Task: estimate the MACE-MPA-0 (machine-learned potential) result for orthorhombic Ca2ScTaO6 (Amm2) (remark: without LO-TO splitting).
Answer: highest Γ-point phonon frequency 807 cm^-1

Measurements on GaP (F-43m) find an electron mass of 0.25 m_e (n-type, cyclotron mass, B along [100], pulsed-field cyclotron resonance).
Q: What does LAK give for zincblende gallium monophosphide (F-43m)?
A: The average electron effective mass is 0.32 m0.

Q: What does rev-vdW-DF2 give for α-tin(II) selenide (Pnma) (uniaxial strain ε = +1% along [100]) (remark: doubtful: the k-points may have missed a band edge, or a crossing of bands)?
A: The average electron effective mass is 0.22 m0.

Task: estimate the PBEsol result for C15 TiCo2 (Fd-3m).
Answer: average DOS within approximately ±0.2 eV of the Fermi level 1.357 states/eV per atom, highest spin moment of any atom 0.000 μ_B and spin polarization around the Fermi energy -15.85 %

Task: estimate the PBEsol result for cubic Cs3GaCl6 (Fm-3m).
Answer: formation enthalpy -1.7 eV atom⁻¹

Q: What does PBE give for MnFeNi (I4mm)?
A: The average DOS within approximately ±0.4 eV of the Fermi level is 1.188 states/eV per atom and the highest spin moment of any atom is 2.131 μ_B.

Q: What does HSE06 give for a 2D form of WSSe?
A: The calculated smallest valence-to-conduction band gap at the same k-point is 2.378 eV.

Task: estimate the PBEsol result for rhombohedral MnBO3 (R-3c).
Answer: average volume per atom 9 A^3/atom

Task: estimate the rVV10 result for rhombohedral GeSc2Se2Te2 (R3m).
Answer: ρ 4.990 g/cc, mean nearest-neighbour distance 2.780 angstrom, unit cell dimension a 3.987 angstrom, cell length c 41.75 angstrom and mean Sc-site bond distance (CN = 6) 2.817 angstrom

Task: estimate the PET-MAD-S 1.6 (machine-learned potential) result for hexagonal Pt2Si3 (P63/mmc) ((0001) in-plane biaxial strain of +0.8%) (remark: without LO-TO splitting).
Answer: highest Γ-point phonon frequency 331 cm^-1

Task: estimate the PW91 result for tetragonal WGa3 (I4/mmm).
Answer: calculated band gap 0.0 eV

Q: What does PET-OMAD-S+D3(BJ) (machine-learned potential) give for orthorhombic HfF2I2 (Cmmm) (at 0.5 GPa)?
A: The lowest q = 0 optical phonon frequency ν_opt (minus sign if imaginary) is 34.66 cm^-1.

Q: What does PBE give for monoclinic CdZnW2O8 (P2)?
A: The formation enthalpy is -1.9 eV atom⁻¹.

Measurements on Ta2O5 (Pmmm) find a volume of 12.73 Å³/atom (diffraction).
Task: estimate the PET-OMat-S (machine-learned potential) result for orthorhombic tantalum(V) oxide (Pbam).
Answer: average volume per atom 18 A^3/atom

Task: estimate the PBEsol result for trigonal LaAl2Ge2 (P-3m1) ((0001) in-plane biaxial strain of -0.75%).
Answer: average DOS within approximately ±0.2 eV of the Fermi level 0.377 states/eV per atom, E_strained − E_unstrained 0.915 meV/atom and mean in-plane stress σ_∥ (positive = tensile) -0.881 GPa

Task: estimate the PBE result for chalcopyrite lithium indium ditelluride (I-42d) ((001) in-plane biaxial strain of +3%).
Answer: (001) out-of-plane strain -3.477 %